Simulation summary

intermetallic Ru₃CoAl₆ (P3m1), neutral cobalt interstitial, pure-element reservoirs, 30-atom supercell by GGA-PBE (remark: doubtful: it includes the strain energy of another functional's geometry) -> E_form -1.59 eV
Ge₂WCrTe₆ (R3), sheet, 1-layer-thick film by PBE+D3(BJ) -> formation energy per atom 0.16 eV per atom
ordered In₀.₆Ga₀.₄As(112̄0) surface (Cm), 8.4 Å thick by r²SCAN -> ionization energy 5.18 eV
ordered In₀.₅Sc₀.₅N (Pna2₁) by RPBE -> calculated E_gap 2.26 eV
ordered GaSe₀.₅S₀.₅ (P3m1), sheet, thickness of 2 layers by PBE+D3 (remark: doubtful) -> ionization energy 5.92 eV
PdNiSi₂ (palladium nickel silicide) (Pmc2₁), neutral palladium antisite on the nickel site, 32-site supercell by GGA-PBE -> average outward relaxation of the first-neighbor shell around the defect 0.063 Å, greatest distance moved by any host atom 0.112 Å
HfZr₂TiO₈ (hafnium zirconium titanium oxide) (I4̄), neutral zirconium vacancy (4-fold site), 24-site supercell by GGA-PBE -> average outward relaxation of the first-neighbor shell around the defect 0.309 Å, greatest distance moved by any host atom 0.393 Å
Mg₃P₂ (magnesium phosphide) (Pn3̄m), (111) face, 3.5 Å thick by GGA-PBE -> specific surface energy 0.53 J/m2
ordered Sc₀.₅Al₀.₅N(010) surface (Pna2₁), 6.8 Å thick by HSE -> electron affinity 1.75 eV
ordered Hf₀.₂₅Zr₀.₇₅O₂(001) surface (Immm), 6.9 Å thick by MACE-MPA-0 (machine-learned potential) -> specific surface energy 0.59 J/m2
MgZn (Pmmn), (100) surface, 7.8 Å film by GGA-PBEsol -> specific surface energy 1.01 J/m2
CoP₂ (cobalt phosphide) (P2₁/c), (001) face, 10.2 Å thick by r²SCAN -> specific surface energy 1.38 J/m2
AcN (actinium nitride) (P6₃mc), oxygen atom occupying a nitrogen lattice site, substitution level 1/24 by MACE-MPA-0 (machine-learned potential) -> substitutional energy -3.81 eV
SnCuO₂ (tin copper oxide) (P4mm), sheet, thickness of 3 layers by PBE+D3(BJ) (remark: doubtful: the k-mesh, or the interpolation on it, may be too coarse) -> density of states within about 0.2 eV of the Fermi energy 0.386 states/eV per atom
BN (P-6m2), sheet, 4 layers by rev-vdW-DF2 (remark: without LO-TO splitting) -> maximum zone-center phonon frequency (no LO-TO splitting) 1345 cm-1
ordered PbS₀.₇₅Se₀.₂₅(101̄0) surface (R3̄m), 3.7 Å thick by revPBE -> electron affinity 3.27 eV
BaCaGa4O8 (Imm2), neutral H interstitial, 28-atom cell, from the pure elements by PET-OMat-S (machine-learned potential) -> E_form 0.92 eV
EuZn3 (Fm-3m) by PW91 (remark: doubtful) -> density of states within about 0.2 eV of the Fermi energy 0.734 states/eV per atom, spin polarization near E_F 59.25 %
SnGe₂S₃(112̄0) surface (P3m1), 3.8 Å thick by GGA-PBE -> calculated E_gap 1.16 eV
corundum-type In2O3 (R-3c), (0001) surface, 12.3 Å film by GGA-PBE -> calculated E_gap 1.21 eV; vs experiment: bulk In2O3 (corundum (α), R-3c): optical gap 3.7 eV
orthorhombic GeSe, sheet, thickness of 3 layers by r²SCAN -> ionization energy 4.69 eV; vs experiment: GeSe (orthorhombic (GeS-type, Pnma)): ionisation energy 5.47 eV (photoemission)
AlGa₄PN₄ (Imm2) by GGA-PBE -> formation energy per atom -0.43 eV per atom
MoSi (P213), Bi substituting for Si, 25% Bi by SCAN -> density of states within about 0.4 eV of the Fermi energy 0.544 states/eV per atom
CdInGaSe₄ (cadmium indium gallium selenide) (I4̄) by PBE+D3 (remark: doubtful: it includes the strain energy of another functional's geometry) -> ΔE_mix vs. I4̄ CdIn₂Se₄ and I4̄ CdGa₂Se₄ -3.902 meV per atom